First-principles data

KGdHgTe3 [Cmcm, orthorhombic] was studied in DFT-HSE06, where its calculated Eg (direct) equals 1.64 eV and its calculated Eg^SOC equals 1.43 eV. Within DFT-HSE06, Ba4NpS6 [R-3c] is found to have a calculated Eg (direct) of 2.62 eV. CsK3Ag2As2 [Pm] was studied in DFT-HSE06, where its calculated Eg (direct) equals 1.68 eV and its calculated Eg^SOC equals 1.63 eV. Within DFT-HSE06, LiScCr2O8 [I-4m2] is found to have a calculated Eg (direct) of 3.13 eV and a calculated Eg^SOC of 3.13 eV. Within DFT-HSE06, Ba2ZnGeO [P2_1/m, monoclinic] is found to have a calculated Eg (direct) of 0.67 eV and a calculated Eg^SOC of 0.61 eV. Measurements on InAs (wurtzite, P63mc) find a band gap of 0.44 eV (nanostructure, 300 K, polarized photocurrent spectroscopy). Within GW (G0W0 from HSE06), wurtzite InAs [P63mc] is found to have a calculated Eg (direct) of 0.59 eV, a quasi-particle pole strength at the valence band top of 0.75, a spectral weight of the quasiparticle peak at the CBM of 0.77, a calculated Eg^SOC of 0.49 eV and a calculated Eg^dir (with SOC) of 0.49 eV. MgFeGe2O6 [P2_1/c, monoclinic] was studied in DFT-HSE06, where its calculated Eg (direct) equals 1.90 eV. Within DFT-HSE06, C4H4N8 [P2_1/c, monoclinic] is found to have a calculated Eg (direct) of 4.13 eV and a calculated Eg^SOC of 3.96 eV. CsSrGaF6 [P312, trigonal] was studied in DFT-r2SCAN, where its calculated Eg (direct) equals 6.68 eV. rhenium trioxide fluoride (ReO3F) [P2/c, monoclinic] was studied in DFT-HSE06, where its calculated Eg (direct) equals 4.57 eV, its calculated Eg^SOC equals 4.48 eV and its calculated Eg^dir (with SOC) equals 4.53 eV. Within DFT-HSE06, Lu2Ti4O11 [C2/c, monoclinic] is found to have a calculated Eg (direct) of 4.81 eV and a calculated Eg^SOC of 4.77 eV. Within DFT-HSE06, CrTiMoO6 [P42nm] is found to have a calculated Eg (direct) of 1.59 eV. Bi6Ti3RuO18 [P1, triclinic] was studied in DFT-HSE06, where its calculated Eg (direct) equals 0.81 eV. Experimentally, MnO2 (pyrolusite, P42/mnm) has a band gap of 0.25 eV. Within DFT-HSE06, gamma-manganese(IV) oxide [C2/m, monoclinic] is found to have a calculated Eg (direct) of 2.58 eV. PbCdSnCl6 [P42nm] was studied in r²SCAN+rVV10, where its calculated Eg (direct) equals 3.02 eV and its calculated Eg^SOC equals 2.63 eV. Na3TmSi2O7 [P6_3, hexagonal] was studied in DFT-HSE06 (remark: 4f levels left out), where its calculated Eg (direct) equals 5.79 eV. Within DFT-r2SCAN, CsTlBeF4 [P2_1/m, monoclinic] is found to have a calculated Eg (direct) of 4.60 eV and a calculated Eg^SOC of 4.33 eV. Within DFT-r2SCAN, PdCrO4 [C2/c, monoclinic] is found to have a calculated Eg (direct) of 1.34 eV. GeV2Br6 [C2/m] was studied in DFT-HSE06, where its calculated Eg (direct) equals 3.36 eV. Within DFT-HSE06, Cs2TlMoF6 [Fm-3m] is found to have a calculated Eg (direct) of 3.93 eV. Within DFT-HSE06, Li7N2Br [Cmmm] is found to have a calculated Eg (direct) of 2.97 eV and a calculated Eg^SOC of 2.66 eV. C6H24Ba2N2NiO24 [P-1, triclinic] was studied in DFT-HSE06, where its calculated Eg (direct) equals 4.91 eV. Within DFT-HSE06, C4H16ClN8NpO6 [C2/c] is found to have a calculated Eg (direct) of 4.24 eV. Within DFT-HSE06, BaSrFe4O8 [Cmc2_1, orthorhombic] is found to have a calculated Eg (direct) of 4.53 eV.